DFT results

GeO$_2$ (space group P1); PBEsol; average volume per atom: 20 Å³/atom; vs experimental value: GeO2 (P42/mnm): volume 9.26 Å³/atom (diffraction)
Cu$_2$CoSnSe$_4$ (space group Fmm2), uniaxial strain ε = -1.5% along [001]; MACE-MPA-0 (machine-learned potential); strain energy: 0.456 meV atom⁻¹; stress along the uniaxial loading direction (positive for tension): -0.405 GPa
ordered Ga$_{0.125}$Al$_{0.875}$N (space group Pmm2), uniaxial strain ε = +0.5% along [001]; PBEsol; effective mass of electrons: 0.37 m_e
Mn2SiTeO7 (space group Cm); PET-OMat-S (machine-learned potential); lowest zone-centre optic mode frequency (negative when imaginary): 34.63 1/cm